With r2SCAN, we obtain for nitrogen replacing carbon (site 3 of 4) in ordered SnSi1.5Ge0.5C2 [Cm, No. 8] (1 in 12) a lattice constant a of 5.941 Å, a lattice constant b of 3.428 Å, a lattice constant c of 14.39 Å, a mean distance from the doped site to its 4 nearest neighbours of 2.130 Å and a change in volume per atom of 0.173 %.
With r2SCAN, we obtain for the (010) surface plane of PdNiGeSi [Pmc2_1, No. 26] (17.8 Å film) a surface energy of 1.71 J/m².
With HSE06, we obtain for metacinnabar (HgS) a calculated band gap of 0.42 eV. Experimentally, HgS (F-43m) has an optical gap of 0.54 eV (film, absorption edge from transmission and reflection).
With MACE-MPA-0+D3(BJ) (machine-learned potential), we obtain for ordered HfNCl0.5Br0.5 [R3m, No. 160] a lowest optical phonon at the zone centre (negative if imaginary) of 87.16 cm⁻¹.
With PBEsol, we obtain for germanium replacing lead in Ta6SnPb intermetallic [Pm-3, No. 200] (1 in 4) a substitution energy of -1.73 eV.
Calculations on the (101) surface plane of LaMn2Si2 (lanthanum manganese silicide) [I4/mmm, No. 139] (11.3 Å film) with revPBE yield a density of states within about 0.2 eV of the Fermi level of 0.759 states/eV per atom, a spin polarisation near the Fermi level of -18.28 % and a largest spin moment on one atom of 2.995 μB.
With PET-OMAD-S (machine-learned potential), we obtain for zinc blende GaP a volume of 20.1 Å³ per atom. Experimentally, it has a volume of 20.24 Å³/atom (diffraction).
With LDA, we obtain for boron replacing silicon in α-quartz SiO2 (16.7% B) a net spin moment of the cell of 1 μB and a largest spin moment on one atom of 0.140 μB.
With PBEsol, we obtain for the (010) surface plane of ordered Hf0.5Zr0.5O2 [Pmmn, No. 59] (7.2 Å film) an ionization energy of 6.01 eV.
Calculations on the (010) surface plane of baddeleyite-type NbNO (7.5 Å film) with HSE06@PBE yield a calculated band gap of 1.94 eV. When NbNO (P21/c) is measured, the band gap is 2.1 eV (film).
With r2SCAN+D3(BJ), we obtain for In5GaSe6 (indium gallium selenide) [Cm, No. 8] a mean spacing of the layers of 8.390 Å.
Calculations on ordered Ga0.2Al0.8N [C2/m, No. 12] with PBE yield a bulk modulus of 244 GPa.